First-principles data

Measurements on unstrained RhSn2 (I4/mcm) find a volume of 19.25 Å³/atom (diffraction). Within PBEsol, RhSn2 in I4/mcm, no. 140 ((001) in-plane biaxial strain of -1%) is found to have a volume of 19.2 Å³/atom.
Pb2FeBiO6 in Fm-3m, no. 225 (lattice parameters set to Ba2FeBiO6 values) was studied in AM05, where its calculated band gap equals 0.00 eV.
Within PBEsol, ordered Ti2Ru3BiSb0.5As0.5 in Cm, no. 8 ((001) in-plane biaxial strain of -3%) is found to have an energy relative to the unstrained cell of 30.59 meV/atom and a mean in-plane stress, positive in tension of -9.881 GPa.
Si8H19AlCl2N2 in P21, no. 4 was studied in r²SCAN+D3(BJ), where its formation energy equals -0.25 eV/atom.
In experiments on FePO4 (Pnma), the ordered moment is 4.15 μB (for Fe, at 2 K, by neutron diffraction, on a powder). Within HSE06, FePO4 in I41/a (at 6 GPa) is found to have a largest spin moment on one atom of 4.226 μB.
In5GaN2As4 in Cm (-1% biaxial strain in the (010) plane) was studied in r2SCAN, where its energy relative to the unstrained cell equals 1.733 meV/atom and its mean in-plane stress, positive in tension equals -1.208 GPa.
Within LAK, PbSi3 in P3m1, no. 156 is found to have a calculated band gap of 0.00 eV.
Within r2SCAN, HfIrIn5 in P4/mmm, no. 123 is found to have a bulk modulus of 98 GPa.
VRhAu in I4mm, no. 107 was studied in vdW-DF-cx, where its density of states within about 0.2 eV of the Fermi level equals 0.933 states/eV per atom and its mean Fermi velocity equals 2.243 10⁵ m/s.
ordered InSb0.2As0.8 in I4/mmm, no. 139 (under 2 GPa pressure) was studied in r2SCAN, where its change in volume equals -2.754 %.
Within PET-OMAD-S (machine-learned potential), Sc3InAl2N6 in Amm2, no. 38 ([010] axis strained uniaxially by +1.2%) is found to have an energy relative to the unstrained cell of 1.368 meV/atom and a uniaxial stress, positive in tension of 3.301 GPa.
Ru4CoNi3 in Imm2, no. 44 was studied in PET-OMat-S (machine-learned potential), where its shear modulus (Hill average) equals 108.7 GPa, its Young's modulus (Hill average) equals 282.6 GPa, its Poisson's ratio (Hill average) equals 0.300, its longitudinal speed of sound in a polycrystal equals 5.971 km/s, its transverse speed of sound in a polycrystal equals 3.190 km/s and its elastic Debye temperature equals 458.1 K.
Mg3HfTi2Ag6 in Cmmm, no. 65 (ε = +2% along [100], all other strain components zero) was studied in r2SCAN, where its calculated band gap equals 0.00 eV.
Pd4Ag5 in Immm, no. 71 ((100) in-plane biaxial strain of +1.5%) was studied in r2SCAN, where its density of states within about 0.2 eV of the Fermi level equals 0.397 states/eV per atom, its energy relative to the unstrained cell equals 4.896 meV/atom and its mean in-plane stress, positive in tension equals 3.059 GPa.
Within HSE06, Li2CdSTe in P3m1 (+1.5% biaxial strain in the (0001) plane) is found to have a calculated smallest direct gap of 2.446 eV, a hole mass (harmonic mean over directions) of 0.385 m_e, an energy relative to the unstrained cell of 1.928 meV/atom and a mean in-plane stress, positive in tension of 1.026 GPa.
Experimentally, RbUO3 (Pm-3m) has a volume of 16.15 Å³/atom (diffraction). Within r2SCAN, cubic perovskite RbUO3 is found to have a volume of 16.2 Å³/atom.
In the lab, unstrained MoGe2 (Pnma) shows a volume of 15.65 Å³/atom (diffraction). Within r²SCAN+D3(BJ)-ATM, molybdenum digermanide in P6222, no. 180 ((0001) in-plane biaxial strain of +0.75%) is found to have a volume of 15.0 Å³/atom.
Within RPA@r²SCAN, Sc2IrCu in Fm-3m is found to have a formation energy of -0.70 eV/atom.
FeRh2In3 in P4/mmm, no. 123 was studied in vdW-DF-cx (remark: not the ground state), where its calculated band gap equals 0.00 eV.
Within HSE06+D3, MoClI3 in P63mc is found to have a largest spin moment on one atom of 1.631 μB.
Within rVV10+U, La2ZnSi in P4/mmm, no. 123 is found to have a mean Fermi velocity of 3.288 10⁵ m/s.
InB3NP3 in Pm, no. 6 was studied in BEEF-vdW, where its density of states within about 0.2 eV of the Fermi level equals 0.208 states/eV per atom.
Within PET-OMat-S (machine-learned potential), RhCo7 in P-6m2, no. 187 is found to have a volume of 11.3 Å³/atom.
Within r2SCAN, Ca2FeO3Cl in P4/nmm (+2% biaxial strain in the (001) plane) is found to have a net magnetic moment of 0.70 μB/atom.